| Formula | Symmetry | System | Functional | Remark | Result | experimental value |
|---|---|---|---|---|---|---|
| indium aluminum telluride InAlTe$_3$ | P2$_1$/m, monoclinic | - | GGA-PBEsol | - | B$_0$ 15 GPa | - |
| chalcopyrite BeGeN$_2$ | - | - | PET-MAD-S 1.6 (machine-learned potential) | without LO-TO splitting | highest optical phonon frequency at Γ 790 cm⁻¹ | - |
| RbKBr2F2 | Cmcm | +3% biaxial strain in the (100) plane, other dimensions held | r²SCAN | - | strain energy per atom 8.070 meV per atom; mean in-plane stress (negative in compression) 1.531 GPa | - |
| In-Pt-Ag compound In$_2$PtAg | P4/mmm, tetragonal | - | rev-vdW-DF2 | doubtful: it includes the strain energy of another functional's geometry | ΔH$_f$ -0.13 eV per atom | - |
| potassium gold silicide KAuSi$_2$ | P4/mmm, tetragonal | - | GGA-PBEsol | - | theoretical E$_g$ (direct) 0.326 eV | - |
| ZnCd4S2Se3 | R3m | +1% biaxial strain in the (0001) plane | PET-OMAD-S (machine-learned potential) | without LO-TO splitting | highest optical phonon frequency at Γ 288 cm⁻¹ | - |
| Pb$_3$SnSeS$_3$ | Cm, monoclinic | - | GGA-PBEsol | - | ΔH$_f$ -0.53 eV per atom | - |
| Al$_3$N$_2$P | P3m1, trigonal | - | HISS | - | stiffness matrix element C44 74.47 GPa; Poisson's ratio from the Hill-averaged bulk and shear moduli 0.256; theoretical Vickers hardness (H$_v$, empirical model) 13.61 GPa; longitudinal sound velocity v$_l$ (polycrystalline) 9.627 km/s; aggregate shear-wave velocity V$_S$ 5.512 km/s; Θ$_D$ (elastic) 774.3 K | - |
| yttrium chromium silicide YCrSi | P4/nmm, tetragonal | - | revTPSS | not the ground state; doubtful | electronic density of states near the Fermi level (within about 0.2 eV) 1.192 states/eV per atom | - |
| hexagonal BN | - | [1$\bar{1}$00]–[0001] shear strain: +1.5% | rVV10 | doubtful: the differences between the cells may be largely numerical noise or rounding; without LO-TO splitting | highest optical phonon frequency at Γ 1325 cm⁻¹ | unstrained BN (hexagonal, AA' stacking, P63/mmc): highest zone-centre phonon = 1366 cm⁻¹ (Raman spectroscopy) |
| Cu$_2$CdSiSeTe$_3$ | Cm, monoclinic | -3% [100] uniaxial strain, lateral dimensions fixed | GW (G0W0@HSE06) | - | theoretical E$_g$ (direct) 1.345 eV | - |
| Ti-Nb-W-Al compound TiNbWAl | P4mm, tetragonal | under 5 GPa | HISS+SOC | - | electronic density of states near the Fermi level (within about 0.2 eV) 0.286 states/eV per atom; mean Fermi speed 3.987 10⁵ m/s | - |